| Crystal | Symmetry | Case | Theory | Remark | Result | measured |
|---|---|---|---|---|---|---|
| 8H-ZnS | P63mc | - | PBEsol | - | volume 19.2 Å³ per atom | volume = 19.71 Å³/atom (8-layer polytype, diffraction) |
| intermetallic Ag$_{2}$InSn | P4/mmm | +1% (001) biaxial strain | PBEsol | - | density of states within about 0.2 eV of the Fermi energy 0.339 states/eV per atom; ⟨v$_{F}$⟩ 11.22 10⁵ m/s; average of the two in-plane principal stresses (tension taken as positive) 1.170 GPa | - |
| VPt7Si5Ge3 | Pm | - | PET-OMat-S (machine-learned potential) | - | G$_{H}$ 54.68 GPa; Hill Young's modulus E$_{H}$ 146.8 GPa; Hill-averaged Poisson ratio 0.342; isotropic aggregate V$_{P}$ 4.412 km s⁻¹; S-wave velocity of the polycrystalline material 2.162 km s⁻¹; Θ$_{D}$ (elastic) 288.4 K | - |
| ordered Ge$_{0.5}$Si$_{0.5}$O$_{2}$ | C2 | C2 atomic arrangement with 12% mixed pairs | PBE | doubtful: the cells may differ in a second way, such as a distortion that only some of them made, so their differences needn't come from the stated change | E$_{f}$ -2.19 eV per atom | - |
| FeCo3 | P-3m1 | P-3m1 order with 25% unlike pairs | PBE | - | net spin moment 1.84 μ_B/atom | - |
| GaSbSeTe$_{2}$ | - | atomically thin sheet | rSCAN | - | ionization potential (IP) 5.26 eV | - |
| CuSbF$_{4}$ | Cmmm | - | PBEsol | - | E$_{f}$ -1.66 eV per atom | - |
| B2 AlRu | Pm-3m | - | PET-MAD-S 1.6 (machine-learned potential) | - | bulk modulus B 200 GPa | bulk modulus = 208 GPa (polycrystal, experimental column of Table 8) |
| CdV$_{2}$O$_{4}$ (cadmium vanadium oxide) | I4$_{1}$/a | - | PBE+U | - | highest spin moment of any atom 1.910 μB | CdV2O4 (I41/amd): ordered moment = 1.19 μB (powder, for V) |
| intermetallic Ag$_{2}$CuAl | P4/mmm | at 16 gigapascals | PBE | - | density of states within about 0.2 eV of the Fermi energy 0.272 states/eV per atom | - |
| CdHgSSe | P3m1 | - | PET-OMAD-S (machine-learned potential) | - | volume 26.7 Å³ per atom | - |
| K$_{2}$LaScTe$_{4}$ (potassium lanthanum scandium telluride) | C2/m | - | MACE-MPA-0+D3(BJ) (machine-learned potential) | - | E$_{f}$ -1.36 eV per atom | - |
| Ge$_{3}$Si$_{2}$C | Cm | +4.5% shear deformation between [001] and [010] | AM05 | doubtful: the cells may differ in a second way, such as a distortion that only some of them made, so their differences needn't come from the stated change | density of states within about 0.4 eV of the Fermi energy 0.096 states/eV per atom | - |
| Hf$_{3}$TaSi$_{8}$ (hafnium tantalum silicide) | C222 | - | PBE | - | E$_{f}$ -0.50 eV per atom | - |
| TaVO$_{4}$ (tantalum vanadium oxide) | Cmmm | -0.8% (001) biaxial strain | PBE | - | volume 11.2 Å³ per atom | - |
| TmSb (thulium antimonide) | F$\bar{4}$3m | - | PBE | - | highest spin moment of any atom 1.520 μB; ΔE relative to the B1 phase 549.3 meV atom⁻¹ | - |
| intermetallic MnCoPdNi | Pmmm | - | PBEsol | - | volume 12.0 Å³ per atom | - |
| P2TeO8 | Pnnm | - | LDA | doubtful: it includes the strain energy of another functional's geometry | E$_{f}$ -1.80 eV per atom | - |
| Ba$_{3}$Sn$_{2}$TiO$_{9}$ (barium tin titanium oxide) | P4/mmm | +1.6% (100) biaxial strain | BLYP | - | hole effective mass m$_{h}$* harmonically averaged over directions 1.488 m_0 | - |
| LaAl$_{2}$Ge$_{2}$ (lanthanum aluminum germanide) | P$\bar{3}$m1 | - | LDA | - | density of states within about 0.2 eV of the Fermi energy 0.369 states/eV per atom | - |
| SnGeSeTe | Pmn2$_{1}$ | uniaxially strained by +1% along [001] | rev-vdW-DF2 | - | calculated band-gap energy 0.22 eV | - |
| 2H-CuAlO$_{2}$ | P6$_{3}$/mmc | ε$_{biax}$ = +2.4% in the (0001) plane, all other strains zero | PBEsol+D3 | - | strain-induced change in total energy 12.28 meV atom⁻¹; average of the two in-plane principal stresses (tension taken as positive) 8.025 GPa | - |
| In$_{5}$AlP$_{4}$As$_{2}$ | Cm | +3% (001) biaxial strain | PBEsol | - | strain-induced change in total energy 18.33 meV atom⁻¹; average of the two in-plane principal stresses (tension taken as positive) 3.707 GPa | - |
| Ga$_{3}$Al$_{3}$As$_{2}$PSb$_{3}$ | P31m | P31m atomic arrangement with 33% mixed pairs | LDA | doubtful: it includes the strain energy of another functional's geometry | E$_{f}$ -0.24 eV per atom | - |